Simulation summary

At the PBE level, BiHfSrKO₆ [F4̄3m, No. 216] ((111) in-plane biaxial strain of -1.5%) shows a cell volume per atom of 14.3 Å^3/atom.

According to MACE-MPA-0 (machine-learned potential), ZnSiO₃ [Ibam, No. 72] ((100) in-plane biaxial strain of -2%) has a cell volume per atom of 14.2 Å^3/atom. As measured, unstrained ZnSiO3 (C2/c) has a volume of 11.05 Å³/atom (diffraction).

According to r2SCAN+SOC, ZnPbTe₂ [I4/mcm, No. 140] has a cell volume per atom of 28.7 Å^3/atom.

At the WC level, TaLuO₄ [I4̄m2, No. 119] shows a cell volume per atom of 14.2 Å^3/atom. Experiment gives TaLuO4 (P2/c) a volume of 11.92 Å³/atom (diffraction).

At the CHGNet 0.3.0 (machine-learned potential) level, Ta5NbC6 [Pmmm] (+3% biaxial strain in the (001) plane) shows a cell volume per atom of 11.5 Å^3/atom.

According to LDA, ordered Mg₀.₅Zn₀.₅O [P3m1, No. 156] (P3m1 ordered phase, 33% dissimilar pairs) has a cell volume per atom of 11.5 Å^3/atom.

At the LDA level, rock-salt PbTe [Fm3̄m, No. 225] shows a cell volume per atom of 32.6 Å^3/atom. In the lab, it shows a volume of 33.36 Å³/atom (120 K, diffraction).

At the PET-OMat-S (machine-learned potential) level, cubic SnCsBr₃ (-1% strain applied along the [110] axis) shows a cell volume per atom of 41.0 Å^3/atom.

At the GFN1-xTB (tight binding) level, Ti₅NbC₂N₂ [C2, No. 5] shows a cell volume per atom of 10.6 Å^3/atom.

According to MACE-MPA-0 (machine-learned potential), NbZr₂HfO₈ [P4̄m2, No. 115] has a cell volume per atom of 11.4 Å^3/atom.

According to PBEsol, Rb₂SiBrI₅ [I4mm, No. 107] has a cell volume per atom of 37.7 Å^3/atom.

At the PBEsol level, tetragonal Ru2Si3 [P-4c2] (-1.5% uniaxial strain along [001]) shows a cell volume per atom of 13.5 Å^3/atom. Experimentally, unstrained Ru2Si3 (P-4c2) has a volume of 13.47 Å³/atom (diffraction).

At the r²SCAN level, AgNaCs₂F₆ [Fm3̄m, No. 225] shows a cell volume per atom of 17.2 Å^3/atom.

According to PBE+D3(BJ), 1T-HfSe₂ [P3̄m1, No. 164] ((0001) in-plane biaxial strain of +1.6%) has a cell volume per atom of 24.8 Å^3/atom.

At the LDA level, hcp Ni [P63/mmc] (+1.6% uniaxial strain along [1-100]) shows a cell volume per atom of 10.2 Å^3/atom. Experimentally, unstrained Ni (Fm-3m) has a volume of 10.94 Å³/atom (293 K, diffraction).

According to Stillinger-Weber (force field), ordered ZnS₀.₇₅Se₀.₂₅ [P3m1, No. 156] (at p = 4.5 GPa) has a cell volume per atom of 19.7 Å^3/atom.

According to rigid-ion Morse (force field), Cu2O [Pn-3m] (+3% uniaxial strain along [111]) has a cell volume per atom of 13.0 Å^3/atom. Experimentally, unstrained Cu2O (Pn-3m) has a volume of 12.96 Å³/atom (diffraction).

According to PBE, Y2RhZn [P4/mmm] (+1.5% biaxial strain in the (001) plane) has a cell volume per atom of 21.8 Å^3/atom.

At the PBE+D3(BJ) level, β-InSe [P6₃/mmc, No. 194] shows a cell volume per atom of 29.5 Å^3/atom.

At the PBE level, Y₂O₂Se [P3̄m1, No. 164] shows a cell volume per atom of 17.5 Å^3/atom.

According to r²SCAN, ordered Ta₀.₄Nb₀.₆N [P6̄m2, No. 187] ((0001) in-plane biaxial strain of -2.25%) has a cell volume per atom of 10.4 Å^3/atom.

According to LDA, face-centered cubic Au (remark: doubtful) has a cell volume per atom of 16.9 Å^3/atom. Measurements on it find a volume of 16.96 Å³/atom (diffraction).

At the PET-OMat-S+D3(BJ) (machine-learned potential) level, Sn2SiGeO8 [Pmmm] shows a cell volume per atom of 10.7 Å^3/atom.

At the PBEsol level, ordered Zr₂AlSb₀.₅P₀.₅ [Pm, No. 6] shows a cell volume per atom of 19.1 Å^3/atom.

At the rev-vdW-DF2 level, Al₃B₃N₅Sb [P3m1, No. 156] shows a cell volume per atom of 13.4 Å^3/atom.

At the r²SCAN level, InYN₂ [P2₁/m, No. 11] ((010) in-plane biaxial strain of -1.5%) shows a cell volume per atom of 13.5 Å^3/atom.

At the SevenNet-l3i5 (machine-learned potential) level, Cu₂Mg₃O₅ [I4/mmm, No. 139] shows a cell volume per atom of 9.6 Å^3/atom.

At the Tersoff (force field) level, zinc-blende GaN [F4̄3m, No. 216] shows a cell volume per atom of 11.4 Å^3/atom. In the lab, GaN (P63mc) shows a volume of 11.52 Å³/atom (diffraction).

At the PBEsol level, Sn2GeC [P-4m2] shows a cell volume per atom of 21.8 Å^3/atom.

According to PBEsol, ordered CdS₀.₂₅Te₀.₇₅ [Pmm2, No. 25] (remark: doubtful) has a cell volume per atom of 31.6 Å^3/atom.

At the PBE+D3 level, ordered In₀.₅Al₀.₅P [P3m1, No. 156] ((0001) in-plane biaxial strain of -0.5%) shows a cell volume per atom of 22.9 Å^3/atom.

According to MACE-MPA-0 (machine-learned potential), Al₂Ta₃Ti₃C₄ [P3m1, No. 156] has a cell volume per atom of 12.9 Å^3/atom.